Simulation summary

compound  symmetry  system  method  theoretical minimum direct band gap [eV]  measured
GaNbS2Se2  Pm  -  HSE03  0.367  -
cadmium telluride  -  thin film exposing the (10-10) face, thickness: approx. 12 Å  PBEsol+D3(BJ)  1.130  -
lead fluoride  #225  (1 1 1) face, thickness t = 6.9 Å  HSE06@PBE  6.036  bulk PbF2 (CaF2 type, Fm-3m): band gap 5.0 eV (approximate)
MgO  Fm-3m  -  HSE  6.172  band gap 7.8 eV (magnesia)
AlGa3In2N6  #157  -  GGA-PBEsol  1.227  -
BaCClNS  #11  (0 1 0) face, thickness t = 4.6 Å  HSE06@PBE  5.372  -
ordered In0.5Al0.5P0.5As0.5  #156  -  revPBE  0.753  -
ordered Mg0.5Zn0.5O  -  thin film exposing the (110) face, roughly 8 Å in thickness, a {100} face of the cubic parent, outermost zinc substituted with tin  DFT-LDA  2.614  -
BrCaPSr  #123  -  HSE  0.530  -
CGeSi2  #31  (1 0 0) face, thickness t = 10.0 Å  r²SCAN  0.728  -
Cd3SSe2  #44  -  r²SCAN  1.195  -
lithium arsenide  #191  (11-20) face, thickness t = 11.3 Å  HSE06@PBE  1.621  -
3C-SiC  F-43m  (110) surface, 9.3 Å film, hydrogen-capped  optB88-vdW  2.281  bulk SiC (cubic, F-43m): smallest direct gap 6.0 eV (300 K)
alpha-cristobalite silica  #96  (1 0 0) face, thickness t = 12.6 Å  HSE06@PBE  4.392  bulk SiO2 (P42/mnm): optical gap 8.75 eV (single crystal, 290 K, optical absorption threshold)
HfSSe  #10  freestanding sheet, 3L  PBE0@PBE  2.081  -
CdO2Pd  #53  -  HSEsol  2.232  -
alpha-magnesium chloride  #166  freestanding sheet, 4L  LDA (VWN)  5.346  bulk MgCl2 (R-3m): band gap 9.2 eV
alpha-germanium selenide  #62  -  PBE0@PBE  2.135  smallest direct gap 1.15 eV (single crystal, room-temperature absorption)
ordered Mg0.5Cd0.5Se  #122  (1 1 0) face, thickness t = 4.2 Å  PBE+D3  2.455  -
titanium dioxide-B  -  (0 0 1) face, thickness t = 12.5 Å  LAK  3.401  bulk TiO2 (anatase, I41/amd): smallest direct gap 3.98 eV (experiment quoted from earlier work)
InGaAl2N4  Cm  -  r²SCAN+D4  2.186  -
indium monotelluride  #194  freestanding sheet, 3L  PBE+D3  0.871  InTe (P63/mmc): band gap 1.8 eV (film, 2 layers, scanning tunnelling spectroscopy)
GaAlSe3  Cm  (010) surface, 5.7 Å film  HSE06@PBE  1.838  -
S2SeZn3  #44  -  HSE06@PBE  2.930  -